{"compound": "wurtzite ZnTe", "method": "PBE+D3(BJ)", "volume [Å³/atom]": 28.5, "expt.": "volume = 27.59 Å³/atom (diffraction)"}